- LaNbO4(101) slab (#88), 9.7 Å thin film: r2SCAN+rVV10+SOC ionisation energy 5.63 eV
- Y2Pt9Ag (#123): DFT (r2SCAN) near-Fermi-level density of states (DOS, window half-width ≈ 0.4 eV) 0.750 states/eV per atom
- Ag5ZnSb (#123), Li incorporated on the Zn sublattice, on 1 of 4 sublattice sites: DFT (PBEsol) near-Fermi-level density of states (DOS, window half-width ≈ 0.4 eV) 0.347 states/eV per atom
- B2 HfRu (#221): DFT (r2SCAN) formation energy from the elements -0.90 eV atom⁻¹; vs observed: formation enthalpy = -183.6 kJ/mol (calorimetry)
- HfZr5N3 (#65), neutral vacancy on the Zr sublattice (site 4 of 4), 36 atoms/cell: DFT (r2SCAN) average displacement of first-nearest-neighbor atoms away from the defect site 0.045 Å, maximum host-atom displacement 0.184 Å
- SnGe3Si10 (R3m), neutral Si vacancy (site 4 of 10), 42-atom cell: HSEsol near-Fermi-level density of states (DOS, window half-width ≈ 0.4 eV) 0.115 states/eV per atom
- Zr4NbPd3, (110)-oriented film, around 7 Å in thickness: HISS+SOC calculated Eg 0.00 eV
- GdSn2 (#63): WC calculated Eg 0.00 eV
- Sc3ZnAl3Ge2 (#157), neutral vacancy on the Ge sublattice, vs. pure elements, 27 atoms/cell: DFT (r2SCAN) ΔEf 2.43 eV
- ZrTi2GeO8 (#21): hybrid DFT (HSE06) unit-cell parameter a 5.350 Å, b 9.857 Å, c-axis length 5.365 Å
- InGa6As6Sb (#8), Sn incorporated on the Ga sublattice (site 5 of 6), on 1 of 18 sublattice sites: r2SCAN-L (remark: doubtful: it includes the strain energy of another functional's geometry) energy of substitution 1.21 eV
- Mn6Al2GaB6 (#12): DFT (r2SCAN) (remark: doubtful: the cells may be in different spin or electronic states, so their differences needn't come from the stated change) near-Fermi-level density of states (DOS, window half-width ≈ 0.4 eV) 0.423 states/eV per atom, spin polarization near the Fermi level 29.88 %, maximum spin magnetic moment on a single atom 1.102 Bohr magnetons
- Sr2AuZn3 (Fmmm), neutral Zn vacancy (site 2 of 2), 36-atom cell: DFT (r2SCAN) average displacement of first-nearest-neighbor atoms away from the defect site 0.109 Å, maximum host-atom displacement 0.140 Å
- SrMg2Zn2(100) slab (#139), 8.8 Å thin film: r2SCAN+rVV10 near-Fermi-level density of states (DOS, window half-width ≈ 0.2 eV) 0.680 states/eV per atom
- Cs2CuAuBr6 (I4/mmm): DFT (r2SCAN) unit-cell parameter a 7.672 Å, c-axis length 11.31 Å
- LiLaC2N4 (#11), Na incorporated on the Li sublattice, on 1 of 4 sublattice sites: MACE-MPA-0 (machine-learned potential) energy of substitution 0.67 eV
- Sr4SiGeO8 (#22): hybrid DFT (HSE06) ΔH_mix relative to Sr2GeO4 (Fddd) and Sr2SiO4 (Fddd) 3.246 meV/atom
- MgHgO2 (#15): r2SCAN-L calculated direct band gap 2.564 eV
- GdPtSi(110) slab (#109), 7.2 Å thin film: hybrid DFT (HSE06) net magnetic moment μ 2.44 μB per atom
- Au2Sn(001) slab (#139), 12.7 Å thin film: r2SCAN+SOC electron work function 4.58 eV
- Sc6SnGeS4 (C2/m): PET-OMat-S (machine-learned potential) formation energy from the elements -1.46 eV atom⁻¹
- Fr4RbBr5 (Immm): PET-MAD-S 1.6 (machine-learned potential) (remark: doubtful: it relaxed to a cell whose proportions differ from the given one's by over 8%) atomic volume 49.2 Å³ per atom
- TiCu2(10-10) slab (#194), 8.3 Å thin film: DFT (PBEsol) specific surface energy 1.92 J m⁻²
- tetragonal Fe2B, neutral B antisite on the Fe site, 24 atoms/cell: DFT (PBEsol) average displacement of first-nearest-neighbor atoms away from the defect site -0.022 Å, maximum host-atom displacement 0.163 Å